Computed values

We ran r²SCAN+rVV10 on triclinic C10H10FNO3S [P-1] and found that its cell volume per atom is 9.7 Å^3/atom.
When monoclinic H3PtRa [C2/c] is calculated with r2SCAN, the cell volume per atom is 16.8 Å^3/atom.
We ran r²SCAN+U on triclinic CoMn2O9Sr4 [P1] and found that its cell volume per atom is 12.9 Å^3/atom. As measured, CoMn2O9Sr4 (P321) has a volume of 12.97 Å³/atom (diffraction).
We ran r2SCAN on SrSiO3 [Pm-3m] and found that its cell volume per atom is 9.8 Å^3/atom. Experimentally, SrSiO3 (C2/c) has a volume of 14.92 Å³/atom (293 K, diffraction).
When orthorhombic BNU [Cmcm] is calculated with r2SCAN, the cell volume per atom is 11.9 Å^3/atom. Experimentally, BNU (Cmcm) has a volume of 11.75 Å³/atom (diffraction).
When orthorhombic Co2Pt [Cmcm] is calculated with r2SCAN, the cell volume per atom is 12.4 Å^3/atom.
When monoclinic CdCe2Na3S6 [C2/m] is calculated with r2SCAN, the cell volume per atom is 23.3 Å^3/atom.
When Y7IrS5 [Cmc21] is calculated with r2SCAN, the cell volume per atom is 22.5 Å^3/atom.
When orthorhombic NiPSr [Cmce] is calculated with r2SCAN, the cell volume per atom is 20.5 Å^3/atom.
We ran r2SCAN on Mn2Ni3Ga [P-3m1] and found that its cell volume per atom is 12.2 Å^3/atom.
When cubic AgInLa2 [Fm-3m] is calculated with r2SCAN, the cell volume per atom is 29.8 Å^3/atom.
When orthorhombic BC2F2La3 [Pnma] is calculated with r2SCAN, the cell volume per atom is 17.7 Å^3/atom.
When hexagonal AlAuSc [P-62c] is calculated with r2SCAN, the cell volume per atom is 18.4 Å^3/atom.
When orthorhombic Ca2LaZn3 [Cmmm] is calculated with r2SCAN, the cell volume per atom is 25.2 Å^3/atom.
We ran r2SCAN on orthorhombic Rh2Sc2Zn [Immm] and found that its cell volume per atom is 17.3 Å^3/atom.
When NaPb2AlF8 [P-1] is calculated with r2SCAN, the cell volume per atom is 15.4 Å^3/atom.
We ran r2SCAN on orthorhombic Ag5In [Cmmm] and found that its cell volume per atom is 18.0 Å^3/atom.
We ran r²SCAN+rVV10 on monoclinic ordered Y3PtTe1.5S0.5 [C2/m] and found that its cell volume per atom is 26.4 Å^3/atom.
When hexagonal GeMnV [P-62m] is calculated with r2SCAN, the cell volume per atom is 14.2 Å^3/atom.
We ran r2SCAN on rhombohedral AgCuGa2Sc4 [R-3m] and found that its cell volume per atom is 18.6 Å^3/atom.
We ran r2SCAN on tetragonal La2Pd3Sb4Zn [P-4m2] and found that its cell volume per atom is 23.1 Å^3/atom.
When rhombohedral Al3Mg2MoS8 [R-3m] is calculated with r2SCAN, the cell volume per atom is 19.3 Å^3/atom.
We ran r2SCAN on tetragonal AlCrNi6 [P4/mmm] and found that its cell volume per atom is 10.9 Å^3/atom.
When MgGa2P2 [P63/mmc] is calculated with r2SCAN, the cell volume per atom is 19.2 Å^3/atom.
When Mg5Pd2In5 [C2/m] is calculated with r2SCAN, the cell volume per atom is 21.7 Å^3/atom.
We ran r2SCAN on monoclinic Ba7In2P [C2/c] and found that its cell volume per atom is 44.5 Å^3/atom.
We ran r²SCAN+rVV10 on monoclinic FeNbSe3 [P21/m] and found that its cell volume per atom is 22.0 Å^3/atom.
When monoclinic K2MgS4U [P2/m] is calculated with r²SCAN+rVV10, the cell volume per atom is 24.6 Å^3/atom.
We ran r2SCAN on Sc3ZrN3 [I-43m] and found that its cell volume per atom is 13.3 Å^3/atom.
We ran r²SCAN+U+rVV10 on triclinic Br6MnRbTl2 [P1] and found that its cell volume per atom is 32.9 Å^3/atom.
When Ba2OsO6 [Fm-3m] is calculated with r2SCAN, the cell volume per atom is 15.4 Å^3/atom.
We ran r2SCAN on orthorhombic H6Ni2ScTi [Amm2] and found that its cell volume per atom is 7.2 Å^3/atom.